Calculated properties

crystal  symmetry  system  functional  remark  result  observed
Ca2PtP  Amm2  -  HSE06  -  volume 23.2 Å³ per atom  -
CrNiIrPt  Pmmm  -  PET-OMat-S (machine-learned potential)  -  shear modulus (Hill average) 120.5 GPa; Young's modulus (Hill average) 305.8 GPa; Poisson's ratio (Hill average) 0.269; longitudinal speed of sound in a polycrystal 4.969 km/s; transverse speed of sound in a polycrystal 2.794 km/s; elastic Debye temperature 389.8 K  -
YAgNiGe2  I-4m2  -  PET-OMat-S (machine-learned potential)  -  lowest optical phonon at the zone centre (negative if imaginary) 78.06 cm⁻¹  -
InAl5N6  P31m  -  r2SCAN  without LO-TO splitting  highest zone-center phonon frequency 781 cm⁻¹  -
alpha-Ti  P63/mmc  -2.4% uniaxial strain along [1-100]  HSE06  -  computed band gap 0.00 eV  unstrained Ti (P63/mmc): band gap = 0 eV (a metal, no gap)
ordered Mg0.5Zn0.5Hf0.25Zr1.75  I4mm  [001] axis strained uniaxially by +2%  HSE06  -  volume 22.0 Å³ per atom  -
TaNbZnNi  P4mm  -  LDA  -  volume 14.2 Å³ per atom  -
Pd4Zn2InSn  P4/mmm  -  r2SCAN+SOC  -  computed band gap 0.00 eV  -
CdIn2SiN4  I-42m  at 10 GPa  r2SCAN  -  computed smallest direct gap 1.466 eV  -
SrCo2CuO4  P4/mmm  -  SevenNet-l3i5 (machine-learned potential)  -  bulk modulus 73 GPa  -
Mg2BiSbO6  R-3  -  SCAN+rVV10  -  mean electron effective mass 0.80 electron masses  -
ScSi2NbO8  I-4m2  -  PBEsol  -  hole mass (harmonic mean over directions) 2.470 m_e; shear modulus (Hill average) 105.8 GPa; Young's modulus (Hill average) 274.1 GPa; elastic constant C11 402.5 GPa; elastic constant C12 77.36 GPa  -
TiAgF6  P-1  +0.5% biaxial strain in the (001) plane  HSE06  -  largest spin moment on one atom 0.711 μB  -
CoMn7  Fm-3m  using the CoNi7 cell parameters  HSE06  doubtful  lowest optical phonon at the zone centre (negative if imaginary) 134.6 cm⁻¹  -
LaGeN2F  Cmcm  [100] axis strained uniaxially by -0.8%  PBEsol+D3  -  energy relative to the unstrained cell 0.343 meV/atom; uniaxial stress, positive in tension -0.939 GPa  -
WMoSn  I4/mmm  under 1.5 GPa pressure  r2SCAN  without LO-TO splitting  highest zone-center phonon frequency 259 cm⁻¹  -
ordered BaTe0.75Se0.25  Pm-3m  -  HSE12  -  computed band gap 2.66 eV  -
In7N3As3Sb  Imm2  -2.4% uniaxial strain along [001], other dimensions held  HSE06  -  density of states within about 0.4 eV of the Fermi level 0.077 states/eV per atom; energy relative to the unstrained cell 3.891 meV/atom; uniaxial stress, positive in tension -2.187 GPa  -
Rb2PdF6  P-3m1  -  r2SCAN+D3(BJ)  -  static dielectric constant 5.3  -
TiAg2  P6/mmm  -  PBEsol  -  formation energy 0.04 eV per atom  -
Zn3Al2  I4/mmm  -  HSE06  -  computed band gap 0.00 eV  -
HgZnS2  I-42d  at 4.5 GPa  HSE06  -  computed band gap 1.76 eV  -
ordered Sr0.25Ca0.75O  Pm-3m  +3% (001) biaxial strain  rigid-ion Morse (force field)  -  volume 15.2 Å³ per atom  -
Al2TaC3  P-3m1  -1% (10-10) biaxial strain  r2SCAN  -  volume 10.1 Å³ per atom  -